Calculated properties

crystal; space group; experimental value; method; result
CuAu5Al4 intermetallic; Immm, orthorhombic; -; DFT-r2SCAN; "average Bader volume per Cu atom 15.3 Å3; average Bader volume per Au atom 24.5 Å3; average Bader volume per Al atom 7.3 Å3"
CsNa2SbBr6; R3, rhombohedral; -; r²SCAN+rVV10 shifted to the HSE06 gap; "photon energy hν at the 1 per micron onset of direct absorption 3.93 eV; calculated onset energy in excess of the band gap E_g 0.01 eV; photon energy hν at the 10 per micron onset of direct absorption 3.93 eV; absorption coefficient at 589 nm from direct transitions 0.00 per μm; limiting efficiency of a 0.5-micrometre-thick solar cell based on the direct absorption spectrum 0.1 %"
filled skutterudite NdFe4P12; -; volume 14.00 Å³/atom (diffraction); DFT-r2SCAN; volume per atom 13.9 Å3/atom
Ba3Mn2PuO9 (barium manganese plutonium oxide); P-3m1, trigonal; -; r²SCAN+U; volume per atom 13.6 Å3/atom
Nb2VAu2 intermetallic; I4/mmm, tetragonal; -; DFT-r2SCAN; electronic density of states N(E_F) with SO coupling 0.79 per eV per atom
C12H8O3S; P-1, triclinic; -; r²SCAN+rVV10; "hole mass along an axis tilted 9° from [10−1] 5.0 m0; hole effective mass m_h* at 9° from the b* axis 11 m0; hole mass along an axis tilted 10° from [101] 15 m0"
Ti6CoRh intermetallic; I4/mmm, tetragonal; -; DFT-r2SCAN; "average net Bader charge per Ti atom 0.52 e; average net Bader charge per Co atom -1.18 e; average net Bader charge per Rh atom -1.96 e"
ordered spinel Li2NiGe3O8; -; -; DFT-HSE06; calculated band gap E_g 4.86 eV